neighborite (sodium magnesium trifluoride), +1.5% biaxial strain parallel to (001) by r2SCAN -> computed minimum vertical band gap 7.904 eV
BaCuTeF [P4/nmm] by PBEsol -> cell volume per atom 22.0 Å^3/atom
TaNb<sub>2</sub>C<sub>3</sub> [Immm, #71], -2% biaxial strain parallel to (001) by PET-OMAD-S (machine-learned potential) -> minimum optical phonon frequency ω<sub>min</sub> at the Γ point (imaginary modes negative) 99.00 cm⁻¹
Zr<sub>2</sub>Nb<sub>3</sub>CN<sub>4</sub> [Immm, #71], -1% biaxial strain parallel to (001) by PBE (remark: doubtful: the k-mesh, or the interpolation on it, may be too coarse) -> mean density of states in a window of roughly ±0.2 eV centred on E<sub>F</sub> 0.414 states/eV per atom
CrTiHfN<sub>3</sub> [P3m1, #156] by MACE-MPA-0 (machine-learned potential) -> minimum optical phonon frequency ω<sub>min</sub> at the Γ point (imaginary modes negative) 96.16 cm⁻¹
La<sub>3</sub>InSi [Pm-3m, #221] by PET-OMat-S (machine-learned potential) -> cell volume per atom 37.2 Å^3/atom
zinc-blende CdSe [F-43m] by PBEsol -> Hill-averaged shear modulus G<sub>H</sub> 15.45 GPa, Hill Young's modulus E<sub>H</sub> 42.18 GPa, elastic constant C<sub>11</sub> 63.76 GPa, elastic constant C<sub>12</sub> 46.18 GPa, elastic constant C<sub>44</sub> 22.54 GPa [lab value: CdSe (F-43m): Young's modulus 53 GPa (film, on GaSb (211)B substrate, nanoindentation); CdSe (P63mc): shear modulus 15.3 GPa]
Zn<sub>2</sub>NBr, 2D form, ε<sub>biax</sub> = +1% in plane by HSE06@PBE (remark: doubtful) -> ionization potential 5.33 eV
anatase-type ZrO2 [I41/amd] by MACE-MPA-0 (machine-learned potential) -> energy relative to the Pca21 phase -2.17 meV atom⁻¹
Mg<sub>2</sub>PdZn [P4/mmm, #123], uniaxially strained by +1% along [001] by PBEsol (remark: without LO-TO splitting) -> highest Γ-point phonon frequency 292 cm⁻¹
WVS2Te2 [P3m1] by PBE+D3(BJ) -> cell volume per atom 20.2 Å^3/atom
ordered In<sub>0.75</sub>Ga<sub>0.25</sub>Te, 2D form by LDA (remark: doubtful) -> E<sub>vac</sub> − E<sub>CBM</sub> 4.15 eV
Ta<sub>6</sub>GaPb [Pm-3, #200], constrained to the V<sub>6</sub>GaPb lattice by WC -> mean density of states in a window of roughly ±0.2 eV centred on E<sub>F</sub> 1.185 states/eV per atom
KFeTe2 [C2/c], -1.5% biaxial strain in the (010) plane by PBEsol -> magnetic moment 0.00 μ_B/atom
WMoS<sub>2</sub>Se<sub>2</sub> [P-6m2, #187], +1% biaxial strain parallel to (0001) by B3PW91 -> computed band gap 1.18 eV [lab value: WMoS2Se2 (alloy, P63/mmc): optical gap 1.74 eV (nanostructure, UV-Vis absorbance)]
Y<sub>2</sub>CdSe<sub>4</sub> [P3m1, #156], ordering with P3m1 symmetry, 75% of pairs unlike by RPBE (remark: doubtful: the gap is so narrow that the bands may be crossed or inverted) -> computed band gap 0.04 eV
ordered Mg<sub>0.5</sub>Zn<sub>0.5</sub>O [R-3m, #166], uniaxially strained by -2% along [0001] by PBEsol+D3(BJ) -> E<sub>strain</sub> 3.430 meV atom⁻¹, σ<sub>uniaxial</sub> (tensile > 0) -5.629 GPa
Si<sub>2</sub>GeO<sub>6</sub> [C222, #21], under 20 GPa by LDA -> hole conductivity effective mass (directional harmonic mean) 1.433 m_0
Ga4Se3S, sheet, +1% biaxial strain in its plane by SCAN (remark: doubtful) -> hole conductivity effective mass (directional harmonic mean) 2.686 m_0
Hf<sub>7</sub>Nb<sub>2</sub> [P-6m2, #187] by PBE -> formation energy from the elements 0.08 eV per atom
lonsdaleite (carbon), +2% biaxial strain parallel to (0001) by PBEsol -> m<sub>e</sub>* 0.38 m_0 [lab value: unstrained C (diamond, Fd-3m): electron mass 0.386 m_e (single crystal, conductivity, time-resolved cyclotron resonance)]
B3 zinc monoxide, sheared by +5.4% between the [001] and [110] axes by Tersoff (force field) -> E<sub>strain</sub> 6.038 meV atom⁻¹, shear stress 2.970 GPa
IrPtNi<sub>2</sub>Si<sub>4</sub> [Pm, #6], -1% biaxial strain parallel to (100) by PBE -> cell volume per atom 13.6 Å^3/atom
K<sub>2</sub>Zn<sub>3</sub>N<sub>2</sub>Te [P6/mmm, #191], under 0.5 GPa by PET-MAD-S 1.6 (machine-learned potential) -> cell volume per atom 25.1 Å^3/atom
L12 TaCo<sub>3</sub>, +1.5% biaxial strain parallel to (111) by CHGNet 0.3.0 (machine-learned potential) -> cell volume per atom 12.3 Å^3/atom [lab value: unstrained TaCo3 (Pm-3m): volume 12.36 Å³/atom (diffraction)]
TiIr2Al [P4/mmm] by r2SCAN -> Debye temperature from elastic constants 410.4 K
HfPtS<sub>2</sub>Se<sub>2</sub> [Pm, #6], uniaxially strained by -2% along [010] by HSE06@PBE -> computed band gap 0.91 eV
ZnTa<sub>2</sub>O<sub>6</sub> (zinc tantalate) [P4<sub>2</sub>/mnm, #136] by PBEsol -> formation energy from the elements -2.60 eV per atom
SnGe<sub>3</sub>Se<sub>2</sub>Te<sub>2</sub> [Pm, #6], -3% biaxial strain parallel to (001) by PBEsol -> computed band gap 0.00 eV
K<sub>4</sub>Ni<sub>6</sub>AuSi<sub>2</sub> [R-3m, #166] by PBE -> formation energy from the elements 0.13 eV per atom
InGa<sub>2</sub>AlSe<sub>4</sub> [P3m1, #156], +1% biaxial strain parallel to (0001) by PBE+D4 -> hole conductivity effective mass (directional harmonic mean) 0.231 m_0
WC-type vanadium(III) nitride by PBE -> average electron speed at the Fermi level 2.436 10⁵ m/s